ZnCd₂MgS₄ (R3m, no. 160) / r²SCAN+D4 (remark: without LO-TO splitting) / maximum zone-center phonon frequency (no LO-TO splitting): 382 cm^-1
Bi₂LaLi₂Na (P3̄m1, no. 164) / DFT (PBEsol) (remark: without LO-TO splitting) / maximum zone-center phonon frequency (no LO-TO splitting): 336 cm^-1
Ga₂In₂As₃Sb (P3m1, no. 156) / DFT (LDA) (remark: without LO-TO splitting) / maximum zone-center phonon frequency (no LO-TO splitting): 253 cm^-1
TeSe₂ (C2, no. 5), uniaxially strained by +1.6% along [010] / r²SCAN+D3(BJ) (remark: without LO-TO splitting) / maximum zone-center phonon frequency (no LO-TO splitting): 198 cm^-1
Be2ZnCdTe4 (Pm) / MACE-MPA-0 (machine-learned potential) (remark: without LO-TO splitting) / maximum zone-center phonon frequency (no LO-TO splitting): 485 cm^-1
VTlBa₂O₆ (Fm3̄m, no. 225) / DFT (r2SCAN) (remark: without LO-TO splitting) / maximum zone-center phonon frequency (no LO-TO splitting): 750 cm^-1
Sb₂Se₂Te (R3̄m, no. 166), +3% [112̄0]/[0001] shear strain / DFT (LDA) (remark: without LO-TO splitting) / maximum zone-center phonon frequency (no LO-TO splitting): 192 cm^-1
Pt2Mo-type Ni₂V, [001] axis strained by +3%, remaining dimensions unchanged / DFT (r2SCAN) (remark: without LO-TO splitting) / maximum zone-center phonon frequency (no LO-TO splitting): 267 cm^-1
CrP₂ (P6₃/mmc, no. 194) / SOGGA11 (remark: without LO-TO splitting) / maximum zone-center phonon frequency (no LO-TO splitting): 568 cm^-1
Ga₃Cu₂La (P6/mmm, no. 191), (101̄0) in-plane biaxial strain of +1.6%, no out-of-plane cell relaxation / PET-OMat-S (machine-learned potential) (remark: without LO-TO splitting) / maximum zone-center phonon frequency (no LO-TO splitting): 216 cm^-1
SrGeF6 (Fm-3m), +2.4% biaxial strain in the (111) plane / DFT (r2SCAN) (remark: without LO-TO splitting) / maximum zone-center phonon frequency (no LO-TO splitting): 654 cm^-1
CsAuMgTe2 (Cmme) / SevenNet-0 (machine-learned potential) (remark: without LO-TO splitting) / maximum zone-center phonon frequency (no LO-TO splitting): 241 cm^-1
Al4P3Sb (R3m), -1.2% uniaxial strain along [0001] / DFT (r2SCAN) (remark: without LO-TO splitting) / maximum zone-center phonon frequency (no LO-TO splitting): 465 cm^-1
W₂V (I4/mmm, no. 139) / PET-OMat-S (machine-learned potential) (remark: without LO-TO splitting) / maximum zone-center phonon frequency (no LO-TO splitting): 300 cm^-1
KHCl₂ (R3̄m, no. 166), same cell size and shape as TlHCl₂ / DFT (PBEsol) (remark: without LO-TO splitting) / maximum zone-center phonon frequency (no LO-TO splitting): 931 cm^-1
PNO₂F₆ (C2/m, no. 12), pressurized to 2 GPa / SevenNet-l3i5+D3(BJ) (machine-learned potential) (remark: without LO-TO splitting) / maximum zone-center phonon frequency (no LO-TO splitting): 2421 cm^-1
La6Zr3O2 (I4/mmm) / DFT (r2SCAN) (remark: without LO-TO splitting) / maximum zone-center phonon frequency (no LO-TO splitting): 354 cm^-1
wurtzite InAs (P63mc), +2% uniaxial strain along [11-20] / DFT (r2SCAN) (remark: without LO-TO splitting) / maximum zone-center phonon frequency (no LO-TO splitting): 209 cm^-1; vs expt.: InAs (P63mc): highest zone-centre phonon = 217.2 cm⁻¹ (nanostructure, 78 K, Raman scattering)
NiAs-type BaO (P63/mmc), -1.2% uniaxial strain along [1-100] / rigid-ion Morse (force field) (remark: without LO-TO splitting) / maximum zone-center phonon frequency (no LO-TO splitting): 465 cm^-1; vs expt.: unstrained BaO (Fm-3m): highest zone-centre phonon = 146 cm⁻¹ (infrared TO mode)
In5P4Sb (I-4m2), -1% biaxial strain in the (001) plane / PET-OMAD-S (machine-learned potential) (remark: without LO-TO splitting) / maximum zone-center phonon frequency (no LO-TO splitting): 319 cm^-1
GaAl2N3 (I-4m2), -1.5% uniaxial strain along [001] / DFT (PBEsol) (remark: without LO-TO splitting) / maximum zone-center phonon frequency (no LO-TO splitting): 765 cm^-1
InCuSr₂O₃S (P4/nmm, no. 129) / hybrid DFT (HSE06) (remark: without LO-TO splitting) / maximum zone-center phonon frequency (no LO-TO splitting): 649 cm^-1
CoRhFeSi (F4̄3m, no. 216), uniaxially strained by +1% along [001] / hybrid DFT (HSE06) (remark: without LO-TO splitting) / maximum zone-center phonon frequency (no LO-TO splitting): 287 cm^-1
Nb₂Cu₄TlKS₈ (Pm, no. 6), -1% (100) biaxial strain / DFT (r2SCAN) (remark: without LO-TO splitting) / maximum zone-center phonon frequency (no LO-TO splitting): 447 cm^-1